Simulation summary

alpha-PbCsCl3 | r2SCAN+D4 | atomic volume: 36.1 Å3/atom [experiment: volume = 35.22 Å³/atom (diffraction)]
CsLaP4O12 [P21] | HSE06 | atomic volume: 16.6 Å3/atom [experiment: volume = 16.23 Å³/atom (293 K, diffraction)]
monoclinic YbKSiS4 [#4], geometry optimized with r2SCAN | r2SCANh | calculated energy band gap: 1.15 eV [experiment: YbKSiS4 (monoclinic): band gap = 2.34 eV (single crystal)]
Yb2Ti2O7 [Fd-3m] | optB88-vdW | atomic volume: 11.7 Å3/atom [experiment: volume = 11.48 Å³/atom (293 K, diffraction)]